Simulation summary

Sn2CdSeTe2 [P3m1, no. 156], Cl_{Se}, 1 in 4; r2SCAN; lattice constant a: 4.360 Å; lattice constant c: 10.73 Å; mean distance from the doped site to its 6 nearest neighbours: 3.079 Å; change in volume per atom: 0.512 %
β-LiGaO2, Zn_{Li}, 1 in 8; r2SCAN; lattice constant a: 5.458 Å; lattice constant b: 6.385 Å; lattice constant c: 5.065 Å; mean distance from the doped site to its 4 nearest neighbours: 2.001 Å; change in volume per atom: 2.476 %
Ti7Nb3Si6 (titanium niobium silicide) [P-62m, no. 189], Zr_{Ti} (15-fold site), 1 in 14; r2SCAN; lattice constant a: 7.484 Å; lattice constant c: 5.118 Å; mean distance from the doped site to its 15 nearest neighbours: 3.060 Å; change in volume per atom: 1.034 %
CsK3Se6 [Cm]; PBEsol; lattice constant a: 10.62 Å; lattice constant b: 7.607 Å; lattice constant c: 7.619 Å; density: 3.910 g/cm³; mean distance to the nearest neighbour: 2.781 Å; β of the conventional cell: 91.69 °
rhombohedral BiI3 [R-3, no. 148]; PBE+D3(BJ); lattice constant a: 7.528 Å; lattice constant c: 20.64 Å; density: 5.799 g/cm³; mean distance to the nearest neighbour: 3.089 Å; mean distance from Bi to its 6 nearest neighbours: 3.096 Å; vs observed: a = 7.498, c = 20.68 Å (BiI3 type, rhombohedral, hexagonal axes), density = 5.78 g/cm³ (hexagonal, 298 K)
NaNbSe2 (sodium niobium selenide) [P63/mmc, no. 194], Ba_{Na}, under +1.2% of biaxial strain in the (0001) plane, 25% Ba; PBEsol; lattice constant a: 3.559 Å; lattice constant c: 15.27 Å; mean distance from the doped site to its 6 nearest neighbours: 3.278 Å; change in volume per atom: 3.415 %
Ta2Nb2AsP3 [C2, no. 5], Ti_{Ta} (site 2 of 2), 1 in 8; LDA; lattice constant a: 4.712 Å; lattice constant b: 11.31 Å; lattice constant c: 4.704 Å; mean distance from the doped site to its 6 nearest neighbours: 2.506 Å; change in volume per atom: -0.223 %
LaAlO3 (lanthanum aluminum oxide) [I4/mcm, no. 140], Ba_{La}, 12.5% Ba; PBEsol; lattice constant a: 5.363 Å; lattice constant c: 7.598 Å; mean distance from the doped site to its 12 nearest neighbours: 2.758 Å; change in volume per atom: 0.990 %
A15 Ta3Si, Bi_{Si}, 25% Bi; PBE; lattice constant a: 5.197 Å; mean distance from the doped site to its 12 nearest neighbours: 3.015 Å; change in volume per atom: 4.399 %
Ni [Fm-3m]; PBE; lattice constant a: 3.517 Å; density: 8.958 g/cm³; mean distance to the nearest neighbour: 2.487 Å; mean distance from Ni to its 12 nearest neighbours: 2.487 Å; vs observed: a = 3.52 Å, density = 8.9 g/cm³ (fibre)
wurtzite Si0.5Ge0.5; PBEsol; lattice constant a: 3.900 Å; lattice constant c: 6.444 Å; density: 3.940 g/cm³; mean distance to the nearest neighbour: 2.394 Å; mean distance from Si to its 4 nearest neighbours: 2.398 Å
alpha-Ga2O3; PBE; lattice constant a: 5.063 Å; lattice constant c: 13.63 Å; density: 6.172 g/cm³; mean distance to the nearest neighbour: 1.954 Å; shortest distance between two atoms: 1.954 Å; vs observed: a = 4.982, c = 13.433 Å (powder), density = 6.4666 g/cm³ (α, corundum)
GeSiCSn [P3m1], Bi substituting for Sn, 1 in 9; PBEsol; lattice constant a: 3.725 Å; lattice constant c: 6.195 Å; mean distance from the doped site to its 3 nearest neighbours: 2.457 Å; change in volume per atom: 1.452 %
Co-Pt-Pd compound Co5Pt4Pd [P4/mmm, no. 123], Au_{Pt} (site 1 of 2), 12.5% Au; PBEsol; lattice constant a: 2.655 Å; lattice constant c: 18.38 Å; mean distance from the doped site to its 12 nearest neighbours: 2.659 Å; change in volume per atom: 0.721 %
Sb2Te3 [Pnma]; PBE+D3(BJ); lattice constant a: 12.49 Å; lattice constant b: 4.218 Å; lattice constant c: 12.02 Å
AcH2 (actinium hydride) [Fm-3m, no. 225]; r2SCAN; lattice constant a: 5.919 Å; density: 7.336 g/cm³; mean distance to the nearest neighbour: 2.563 Å; shortest distance between two atoms: 2.563 Å; vs observed: a = 5.67 Å (fcc), density = 8.35 g/cm³ (CaF2 type, hydrogen content uncertain, AcH2+x, X-ray diffraction)
α-CsHF2 [I4/mcm, no. 140], S_{F}, 1 in 16; PBEsol; lattice constant a: 6.165 Å; lattice constant c: 7.822 Å; mean distance from the doped site to its nearest neighbour: 1.633 Å; change in volume per atom: 3.774 %
K2As2SnS6 [P-3, no. 147], Si_{As}, 1 in 6; PBEsol; lattice constant a: 6.733 Å; lattice constant c: 7.302 Å; mean distance from the doped site to its 3 nearest neighbours: 2.056 Å; change in volume per atom: 3.012 %
TiPtSi (titanium platinum silicide) [Pnma, no. 62], Al_{Si}, 1 in 8; PBEsol; lattice constant a: 6.309 Å; lattice constant b: 3.789 Å; lattice constant c: 7.354 Å; mean distance from the doped site to its 9 nearest neighbours: 2.608 Å; change in volume per atom: 0.765 %
LaZnSbO [P4/nmm, no. 129], F_{O}, 1 in 8; PBE; lattice constant a: 4.292 Å; lattice constant c: 9.370 Å; mean distance from the doped site to its 4 nearest neighbours: 2.555 Å; change in volume per atom: -0.761 %
MoS2, sheet; PBEsol; lattice constant a: 3.140 Å; height between the outermost atoms: 3.117 Å
ZnSiO3 [C2/m, no. 12], N_{O} (next to 2 Si and 1 Zn), 1 in 18; PBE; lattice constant a: 11.03 Å; lattice constant b: 2.816 Å; lattice constant c: 7.611 Å; mean distance from the doped site to its 3 nearest neighbours: 1.869 Å; change in volume per atom: 0.364 %
SnGeSb2Te5 [Cm]; PBEsol; lattice constant a: 13.48 Å; lattice constant b: 6.101 Å; lattice constant c: 9.489 Å
Sb2Se2Te, two-dimensional crystal; PBE; lattice constant a: 4.152 Å; height between the outermost atoms: 7.167 Å
Mn-Au-In compound MnAuIn4 [I422, no. 97]; PBE; lattice constant a: 6.916 Å; density: 8.889 g/cm³; mean distance to the nearest neighbour: 2.891 Å; mean distance from Au to its 10 nearest neighbours: 2.913 Å
MoP [P-6m2], Sb substituting for P, under +2% of biaxial strain in the (0001) plane, 1 in 18; PBE; lattice constant a: 3.308 Å; lattice constant c: 3.188 Å; mean distance from the doped site to its 6 nearest neighbours: 2.627 Å; change in volume per atom: 1.043 %
BiSbSTe2 [R3m, no. 160], Pb_{Bi}, 14.3% Pb; PBE+D3(BJ); lattice constant a: 4.191 Å; lattice constant c: 29.18 Å; mean distance from the doped site to its 3 nearest neighbours: 2.874 Å; change in volume per atom: 0.188 %
6R-CaSi2 [R-3m]; r2SCAN; lattice constant a: 3.869 Å; lattice constant c: 30.38 Å; vs observed: a = 3.856, c = 30.643 Å (6R polytype, hexagonal setting, powder X-ray diffraction with LaB6 standard)
Ga2S2Te [I41md, no. 109]; PBEsol; lattice constant a: 7.081 Å; lattice constant c: 10.16 Å
In3GaAl2N6 (indium gallium aluminum nitride) [Cm, no. 8]; PBEsol; lattice constant a: 12.24 Å; lattice constant b: 3.317 Å; lattice constant c: 7.943 Å
ZrTiO4 [C2/m], V substituting for Ti, 1 in 6; r2SCAN; lattice constant a: 12.74 Å; lattice constant b: 3.869 Å; lattice constant c: 6.777 Å; mean distance from the doped site to its 5 nearest neighbours: 1.922 Å; change in volume per atom: -0.283 %
Al2O3 (aluminum oxide) [R3m, no. 160], Cd_{Al} (5-fold site), 1 in 14; r2SCAN; lattice constant a: 3.047 Å; lattice constant c: 17.60 Å; mean distance from the doped site to its 5 nearest neighbours: 2.083 Å; change in volume per atom: 4.610 %